Simulation summary

TaRhCu (Cmcm); DFT-r2SCAN; calculated energy gap 0.0 eV
tetragonal Zn3Fe2GeS8 (P-42_1c, #114); DFT-HSE06; calculated energy gap 2.1 eV
triclinic B28C3 (P1, #1); DFT-HSE06; calculated energy gap 2.3 eV
FeSe2 (Pa-3); DFT-r2SCAN; calculated energy gap 0.5 eV [experiment: FeSe2 (Pnnm): band gap 0.9 eV]
monoclinic ordered Ba0.4Ca0.6O (P2_1/m, #11); DFT-r2SCAN; calculated energy gap 2.7 eV
orthorhombic NiAl3SiN5 (Pbam, #55), spin polarization neglected; DFT-r2SCAN; calculated energy gap 1.4 eV
RbSbO3 (P-31c); DFT-HSE06; calculated energy gap 4.5 eV
CdI2-type silicon disulfide (P-3m1, #164); DFT-HSE06; calculated energy gap 2.2 eV
monoclinic Pt2MoO7 (P2_1/c, #14); DFT-r2SCAN; calculated energy gap 0.6 eV
orthorhombic CoIBr (I2_12_12_1, #24); r²SCAN+rVV10; calculated energy gap 1.5 eV
orthorhombic Hg5GaP2O (Pna2_1, #33); r²SCAN+rVV10; calculated energy gap 0.0 eV
orthorhombic Ba2Sr3(BO3)3Cl (C222_1, #20); G0W0 with spin-orbit coupling; calculated energy gap 6.6 eV
MgCdSi (P4/nmm); DFT-r2SCAN; calculated energy gap 0.0 eV
layered hexagonal aluminum nitride; DFT-r2SCAN; calculated energy gap 4.0 eV [experiment: AlN (phase not stated): band gap 6.28 eV (5 K, direct, optical absorption)]
tetragonal Ba3RuO5 (P4/mmm, #123); DFT-r2SCAN; calculated energy gap 0.0 eV
trigonal Li4V3Mo5N12 (P321, #150); DFT-r2SCAN; calculated energy gap 0.0 eV
MgAl2O4 (Cmcm); DD-r²SCANH; calculated energy gap 9.2 eV
monoclinic LiPbNdIrO6 (Pc, #7); DFT-HSE06 (remark: 4f levels left out); calculated energy gap 0.9 eV
Ti3MnFe4Co4AlSi3 (P4/mmm); DFT-r2SCAN; calculated energy gap 0.0 eV
Ti3Sb (Pm-3n); DFT-r2SCAN; calculated energy gap 0.0 eV [experiment: band gap 0 eV (a metal, no gap)]
Mn3Pd (P63/mmc); DFT-r2SCAN; calculated energy gap 0.0 eV
Mn3As2 (Ibam); r²SCAN+rVV10; calculated energy gap 1.0 eV
Al(AsF6)F2 (C2/m); DFT-HSE06; calculated energy gap 7.8 eV
monoclinic CuIrO2 (Cm, #8), spin polarization neglected; DFT-r2SCAN; calculated energy gap 0.0 eV